First-principles data

AlTaO4 [C2/m]; r²SCAN, fully quasi-harmonic; r2SCAN full-QHA average linear CTE at 300 K 3.4 ppm/K
SeBr2Cl2 [P2/c, no. 13]; r²SCAN+rVV10; net magnetic moment μ 0.00 μB per atom
ScOBr [Pmmn, no. 59]; r²SCAN+rVV10; volume 20.1 Å³ per atom; vs observed: volume 20.36 Å³/atom (293 K, diffraction)
beta-BaZr(PO4)2; DFT-r2SCAN; ε∞ 2.94
SnPH2I [Immm, no. 71]; r²SCAN with independent particles and optB86b-vdW's gap, at long wavelengths; long-wavelength birefringence in the independent-particle approximation 1.166; independent-particle refractive index in the long-wavelength limit 2.88
KTaP2O6(P2O7) [P2_12_12_1, no. 19]; DFT-r2SCAN; net magnetic moment μ 0.00 μB per atom
NaAlF4 [Cmcm]; r²SCAN+rVV10 (remark: without LO-TO splitting); top zone-centre optical mode 694 cm-1
Ta4VC5 [I4/m]; DFT-r2SCAN; density ρ 12.81 g cm⁻³; density of states at the Fermi level 0.34 per eV per atom
SiAs [P6_3/mmc, no. 194]; r²SCAN+rVV10; formation enthalpy -0.10 eV atom⁻¹
RbLu2F7 [Cmmm]; DFT-r2SCAN; formation enthalpy -4.14 eV atom⁻¹
Ca3Mg3W2O12 [R3, no. 146]; DFT-r2SCAN; computed direct band gap 3.65 eV
Ca2GaNbO6 [R3, no. 146]; DFT-HSE06; computed energy gap 5.36 eV
In(SH)S [Pmn2_1, no. 31]; DFT-r2SCAN; volume 18.4 Å³ per atom
SbO(AsO4) [P212121]; r²SCAN+rVV10; net magnetic moment μ 0.00 μB per atom
LiNiN [P-6m2, no. 187]; DFT-PBE; formation enthalpy -0.06 eV atom⁻¹
BaLa2ThO6 [P-3m1, no. 164], temperature: 300; Boltzmann equation in PET-MAD, on a structure that the potential relaxed and DFT didn't; coherence fraction κC/κL at 300 K (MLIP, BTE) 16 %; four-phonon scattering fraction for heat-carrying phonons at 300 K (BTE, MLIP) 14 %; phonon MFP at 50% of cumulative κL at 300 K from the Boltzmann transport equation with an MLIP 6.1 nm
K3TbF6 [R3, no. 146]; DFT-r2SCAN (remark: without LO-TO splitting); top zone-centre optical mode 465 cm-1
BiPdTe [P3m1, no. 156]; isotropic Eliashberg theory in PBEsol; isotropic Migdal–Eliashberg critical temperature 2.2 K; vs observed: BiPdTe (cobaltite type, P213): superconducting temperature 1.2 K (approximate)
β-tin-type InSb [I-4m2]; r²SCAN+rVV10; volume 27.1 Å³ per atom; vs observed: InSb (F-43m): volume 33.85 Å³/atom (diffraction)
LaBiO2Cl2 [P4/nmm]; r²SCAN+D4; net magnetic moment μ 0.00 μB per atom
Rb2LiAlF6 [P4/mmm, no. 123]; r²SCAN, of the electrons alone, at long wavelengths; n 1.448; Δn 0.001
LiSc(CN2)2 [C2/m, no. 12]; DFT-PBEsol (remark: without LO-TO splitting); top zone-centre optical mode 2074 cm-1
Cs2O2 [Immm, no. 71]; G0W0@r²SCAN; smallest direct quasiparticle gap from G0W0 on top of r2SCAN 3.90 eV; difference between the direct and fundamental band gaps (G0W0 from r2SCAN) 0.04 eV
Nb3TeI7 [P3m1, no. 156], gap: G0W0, wavelength: 1064, thickness: 500; an independent-particle absorption spectrum (r²SCAN+rVV10, shifted to G0W0's gap); computed offset of the absorption edge above Eg 0.12 eV
KLi5Se3 [P3m1, no. 156]; DFT-HSE06; computed direct band gap 3.61 eV
BaCuTeF [P4/nmm, no. 129]; r²SCAN+rVV10; volume 22.5 Å³ per atom
SrAcTi2O6 [Fm-3m]; DFT-r2SCAN; volume 12.3 Å³ per atom
BaPtC3 [P6/mmm, no. 191]; DFT-r2SCAN; formation enthalpy -0.38 eV atom⁻¹
SrCa(TeO3)2 [P1, no. 1]; DD-r²SCANH with spin-orbit coupling; DD-r²SCANH direct–fundamental gap difference Eg,dir − Eg 0.08 eV
MgAl2Ge3 [P2/m, no. 10], wavelength: 300, thickness: 10; DFT-PBEsol; chroma 1; fraction of incident solar radiation absorbed by a flat surface 13 %; visible light transmission (VLT) at 10 nm film thickness 11 %; width of the energy window where the principal components of Re ε differ in sign 0.00 eV; variation of reflectance R with polarisation at 300 nm 4 points
BaPdGe [P2_13, no. 198]; DFT-r2SCAN; density ρ 6.67 g cm⁻³; energy relative to the most stable decomposition products -105 meV per atom; cohesion energy 4.16 eV atom⁻¹; density of states at the Fermi level 0.22 per eV per atom
CaMgSi2P4 [C2]; r²SCAN+rVV10; density ρ 2.44 g cm⁻³; cohesion energy 4.09 eV atom⁻¹